Computed values

DFT-LDA gives cubic As1 Br3 Ca3 (Pm-3m) a shear modulus (Hill average) of 26.75 GPa, a Young's modulus (Hill average) of 66.45 GPa, an elastic constant C11 of 104.2 GPa, an elastic constant C12 of 12.29 GPa, an elastic constant C44 of 18.32 GPa and a Poisson's ratio (Hill average) of 0.242.
DFT (PBEsol) gives Al2CTe (R3m) a shear modulus (Hill average) of 32.16 GPa, a Young's modulus (Hill average) of 83.18 GPa, an elastic constant C11 of 133.4 GPa, an elastic constant C12 of 34.47 GPa, an elastic constant C13 of 36.55 GPa and an elastic constant C33 of 121.5 GPa.
DFT (PBE) predicts that tetragonal Ba1 O1 Pb1 Sr2 (P4/mmm) (remark: doubtful) has a shear modulus (Hill average) of 29.10 GPa, a Young's modulus (Hill average) of 69.75 GPa, a Poisson's ratio (Hill average) of 0.199, a longitudinal speed of sound in a polycrystal of 3.614 km/s, a transverse speed of sound in a polycrystal of 2.216 km/s and an elastic Debye temperature of 234.3 K.
PET-MAD-S 1.6+D3(BJ) (machine-learned potential) gives triclinic ordered Mg0.5Zn0.5Ge0.5Si0.5N2 (P1) a shear modulus (Hill average) of 107.4 GPa, a Young's modulus (Hill average) of 269.2 GPa, a highest zone-centre vibration of the computed cell of 884.6 cm⁻¹ and an energy of mixing from Mg2GeSiN4 and Zn2GeSiN4 in the Pc structure of -2.996 meV/atom.
DFT (PBE) predicts that monoclinic ordered AlP0.5Sb0.5 (Cm) has a shear modulus (Hill average) of 36.38 GPa and a Young's modulus (Hill average) of 91.58 GPa.
MACE-MPA-0 (machine-learned potential) predicts that MgZnSi2O6 (R3) has a shear modulus (Hill average) of 89.50 GPa, a Young's modulus (Hill average) of 230.1 GPa, an elastic constant C11 of 392.1 GPa, an elastic constant C12 of 142.0 GPa, an elastic constant C13 of 71.77 GPa and an elastic constant C33 of 287.9 GPa.
DFT (PBE) gives monoclinic ordered TaAs0.5P0.5 (Pc) a shear modulus (Hill average) of 111.0 GPa, a Young's modulus (Hill average) of 278.7 GPa, an energy of mixing from TaAs and TaP in the I41md structure of 19.34 meV/atom, a Poisson's ratio (Hill average) of 0.255, a longitudinal speed of sound in a polycrystal of 5.394 km/s and a transverse speed of sound in a polycrystal of 3.093 km/s.
MACE-MPA-0 (machine-learned potential) gives monoclinic ordered Ta0.25Nb0.75P (C2) a shear modulus (Hill average) of 116.0 GPa, a Young's modulus (Hill average) of 293.3 GPa, a highest zone-centre vibration of the computed cell of 293.6 cm⁻¹, an energy of mixing from NbP and TaP in the I41md structure of 0.887 meV/atom, a Poisson's ratio (Hill average) of 0.265 and a longitudinal speed of sound in a polycrystal of 6.811 km/s.
PET-OMat-S (machine-learned potential) gives tetragonal Fe1 Pd1 V2 (P4/mmm) a shear modulus (Hill average) of 63.52 GPa, a Young's modulus (Hill average) of 171.9 GPa, an elastic constant C11 of 330.5 GPa, an elastic constant C12 of 113.0 GPa, an elastic constant C13 of 145.3 GPa and an elastic constant C33 of 291.8 GPa.
rigid-ion Morse (force field) gives rhombohedral Al1 O3 Sc1 (R3c) a shear modulus (Hill average) of 106.2 GPa, a Young's modulus (Hill average) of 272.9 GPa, an elastic constant C11 of 408.2 GPa, an elastic constant C12 of 170.7 GPa, an elastic constant C13 of 119.4 GPa and an elastic constant C33 of 302.4 GPa. Measurements on Al1 O3 Sc1 (perovskite, Pnma) find a shear modulus of 140 GPa (isotropic aggregate value).
PET-OMat-S (machine-learned potential) gives orthorhombic Mo1 P3 Ta1 W1 (Amm2) a shear modulus (Hill average) of 129.5 GPa and a Young's modulus (Hill average) of 321.9 GPa.
MACE-MPA-0+D3(BJ) (machine-learned potential) gives monoclinic Mg1 O3 Si1 (C2/m) a shear modulus (Hill average) of 66.44 GPa, a Young's modulus (Hill average) of 177.7 GPa, a Poisson's ratio (Hill average) of 0.337, a longitudinal speed of sound in a polycrystal of 8.649 km/s, a transverse speed of sound in a polycrystal of 4.285 km/s and an elastic Debye temperature of 683.0 K. Experimentally, Mg1 O3 Si1 (bridgmanite, Pnma) has a longitudinal speed of sound of 10.94 km/s and a transverse speed of sound of 6.69 km/s. Experimentally, Mg1 O3 Si1 (enstatite, Pbca) has a Poisson's ratio of 0.22 and a Debye temperature of 734 K (298 K, from elastic constants). Experimentally, Mg1 O3 Si1 (perovskite, Pnma) has a shear modulus of 184.2 GPa (298 K, Voigt-Reuss-Hill average). Experimentally, Mg1 O3 Si1 (phase not stated) has a Young's modulus of 90 GPa (ceramic).
PET-OMAD-S+D3(BJ) (machine-learned potential) predicts that orthorhombic Sb2 Te3 (Pnma) has a shear modulus (Hill average) of 14.94 GPa, a Young's modulus (Hill average) of 39.53 GPa and a Poisson's ratio (Hill average) of 0.323. Experimentally, Sb2 Te3 (R-3m) has a shear modulus of 18 GPa (polycrystal, 300 K, resonant ultrasound) and a Young's modulus of 45 GPa (polycrystal, 300 K, resonant ultrasound).
PBE+D3 gives AlSb (F-43m) a shear modulus (Hill average) of 30.88 GPa, a Young's modulus (Hill average) of 77.86 GPa, an elastic constant C11 of 82.22 GPa, an elastic constant C12 of 40.19 GPa, an elastic constant C44 of 39.97 GPa and a Poisson's ratio (Hill average) of 0.261. In the lab, AlSb (F-43m) shows a shear modulus of 32.5 GPa (isotropic average), a Young's modulus of 83 GPa (polycrystal, 298 K), a C11 of 89.39 GPa (sphalerite, 300 K, ultrasonic wave propagation), a C12 of 44.3 GPa (300 K), a C44 of 41.6 GPa (300 K) and a Poisson's ratio of 0.268 (isotropic average of measured elastic constants).
PET-MAD-S 1.6 (machine-learned potential) predicts that rhombohedral ordered Ge2Sn0.5Si0.5N4 (R3m) has a shear modulus (Hill average) of 168.8 GPa, a Young's modulus (Hill average) of 408.9 GPa, an elastic constant C11 of 488.7 GPa, an elastic constant C12 of 128.1 GPa, an elastic constant C13 of 92.31 GPa and an elastic constant C33 of 523.5 GPa.
PET-OMAD-S (machine-learned potential) predicts that tetragonal Cd1 Pb1 Se2 (P4/mmm) has a shear modulus (Hill average) of 25.24 GPa, a Young's modulus (Hill average) of 65.81 GPa, an energy of mixing from PbSe and CdSe in the Fm-3m structure of 51.18 meV/atom, a Poisson's ratio (Hill average) of 0.304, a longitudinal speed of sound in a polycrystal of 3.393 km/s and a transverse speed of sound in a polycrystal of 1.802 km/s.
GFN1-xTB (tight binding) predicts that orthorhombic ordered Ga0.5Al0.5As0.75Sb0.25 (Pmm2) has a shear modulus (Hill average) of 26.13 GPa, a Young's modulus (Hill average) of 68.66 GPa, a Poisson's ratio (Hill average) of 0.314, a Vickers hardness (empirical estimate) of 3.945 GPa, a longitudinal speed of sound in a polycrystal of 4.524 km/s and a transverse speed of sound in a polycrystal of 2.356 km/s.
GFN1-xTB (tight binding) predicts that rhombohedral ordered Sn0.5Ge0.3Si0.2 (R3m) has a shear modulus (Hill average) of 19.39 GPa, a Young's modulus (Hill average) of 51.83 GPa, an elastic constant C11 of 77.69 GPa, an elastic constant C12 of 36.32 GPa, an elastic constant C13 of 36.49 GPa and an elastic constant C33 of 106.6 GPa.
PET-OMat-S (machine-learned potential) gives tetragonal ordered Cs0.5Rb0.5Cl (P4/mmm) a shear modulus (Hill average) of 6.74 GPa, a Young's modulus (Hill average) of 17.30 GPa, an elastic constant C11 of 21.85 GPa, an elastic constant C12 of 12.72 GPa, an elastic constant C13 of 5.50 GPa and an elastic constant C33 of 29.02 GPa.
SevenNet-0 (machine-learned potential) predicts that Mn3W (Fm-3m) has a shear modulus (Hill average) of 32.80 GPa, a Young's modulus (Hill average) of 93.93 GPa, a highest zone-centre vibration of the computed cell of 220.8 cm⁻¹, an energy of mixing from W and Mn in the Im-3m structure of -73.86 meV/atom, a Poisson's ratio (Hill average) of 0.432 and a longitudinal speed of sound in a polycrystal of 4.849 km/s.
PET-MAD-S 1.6 (machine-learned potential) predicts that monoclinic ordered Al0.75Ga0.25As0.5Sb0.5 (Pm) has a shear modulus (Hill average) of 33.23 GPa, a Young's modulus (Hill average) of 83.77 GPa, a highest zone-centre vibration of the computed cell of 368.1 cm⁻¹, an energy of mixing from Ga2AsSb and Al2AsSb in the R3m structure of 2.237 meV/atom, a Poisson's ratio (Hill average) of 0.261 and a Vickers hardness (empirical estimate) of 5.018 GPa.
DFT (PBE) gives YLuO3 (R3c) a shear modulus (Hill average) of 69.26 GPa, a Young's modulus (Hill average) of 179.5 GPa, an elastic constant C11 of 269.9 GPa, an elastic constant C12 of 129.4 GPa, an elastic constant C13 of 91.72 GPa and an elastic constant C33 of 187.5 GPa.
PET-OMAD-S (machine-learned potential) gives In4GaAlAs2P4 (Cm) a shear modulus (Hill average) of 31.77 GPa, a Young's modulus (Hill average) of 82.04 GPa, a highest zone-centre vibration of the computed cell of 391.7 cm⁻¹, an energy of mixing from In4GaAlAs6 and In4GaAlP6 in the Cm structure of 5.803 meV/atom, a Poisson's ratio (Hill average) of 0.291 and a Vickers hardness (empirical estimate) of 4.797 GPa.
MACE-MPA-0 (machine-learned potential) predicts that tetragonal Ag2 Y3 (P4/mbm) has a shear modulus (Hill average) of 8.67 GPa, a Young's modulus (Hill average) of 24.55 GPa, an elastic constant C11 of 57.46 GPa, an elastic constant C12 of 55.73 GPa, an elastic constant C13 of 40.65 GPa and an elastic constant C33 of 55.55 GPa.
SevenNet-0 (machine-learned potential) gives monoclinic Hf5 N6 Nb1 (C2/m) a shear modulus (Hill average) of 86.99 GPa, a Young's modulus (Hill average) of 238.0 GPa, a Poisson's ratio (Hill average) of 0.368, a longitudinal speed of sound in a polycrystal of 5.721 km/s, a transverse speed of sound in a polycrystal of 2.615 km/s and an elastic Debye temperature of 387.2 K.
DFT (PBEsol) predicts that orthorhombic Mo1 Si6 W2 (C222) (remark: doubtful) has a shear modulus (Hill average) of 160.2 GPa, a Young's modulus (Hill average) of 391.0 GPa, a Poisson's ratio (Hill average) of 0.221, a longitudinal speed of sound in a polycrystal of 7.128 km/s, a transverse speed of sound in a polycrystal of 4.268 km/s and an elastic Debye temperature of 593.9 K.
SevenNet-0 (machine-learned potential) predicts that Ti6CN5 (C2/m) has a shear modulus (Hill average) of 152.8 GPa, a Young's modulus (Hill average) of 388.0 GPa, a Poisson's ratio (Hill average) of 0.270, a longitudinal speed of sound in a polycrystal of 9.589 km/s, a transverse speed of sound in a polycrystal of 5.382 km/s and an elastic Debye temperature of 836.4 K.
SevenNet-0 (machine-learned potential) predicts that orthorhombic ordered AlTa0.5Nb0.5O4 (Immm) has a shear modulus (Hill average) of 102.9 GPa, a Young's modulus (Hill average) of 264.7 GPa, a highest zone-centre vibration of the computed cell of 789.1 cm⁻¹, an energy of mixing from AlNbO4 and AlTaO4 in the Cmmm structure of -0.679 meV/atom, a Poisson's ratio (Hill average) of 0.286 and a longitudinal speed of sound in a polycrystal of 7.604 km/s.
PET-MAD-S 1.6 (machine-learned potential) predicts that LaRu3B2 (P6/mmm) has a shear modulus (Hill average) of 85.40 GPa, a Young's modulus (Hill average) of 222.1 GPa, an elastic constant C11 of 311.3 GPa, an elastic constant C12 of 175.9 GPa, an elastic constant C13 of 85.11 GPa and an elastic constant C33 of 354.1 GPa.
MACE-MPA-0 (machine-learned potential) gives Zn3CdO4 (P-43m) a shear modulus (Hill average) of 32.87 GPa, a Young's modulus (Hill average) of 90.10 GPa, a highest zone-centre vibration of the computed cell of 488.6 cm⁻¹, an energy of mixing from CdO and ZnO in the F-43m structure of 18.34 meV/atom, a Poisson's ratio (Hill average) of 0.370 and a longitudinal speed of sound in a polycrystal of 5.270 km/s.
MACE-MPA-0 (machine-learned potential) predicts that trigonal Au1 Cu3 Sn4 (P-3m1) has a shear modulus (Hill average) of 21.99 GPa, a Young's modulus (Hill average) of 59.82 GPa, an elastic constant C11 of 94.32 GPa, an elastic constant C12 of 67.57 GPa, an elastic constant C13 of 48.90 GPa and an elastic constant C33 of 122.5 GPa.
PET-OMat-S (machine-learned potential) gives monoclinic Al5 As5 Ga1 P1 (Pm) a shear modulus (Hill average) of 40.40 GPa and a Young's modulus (Hill average) of 101.3 GPa.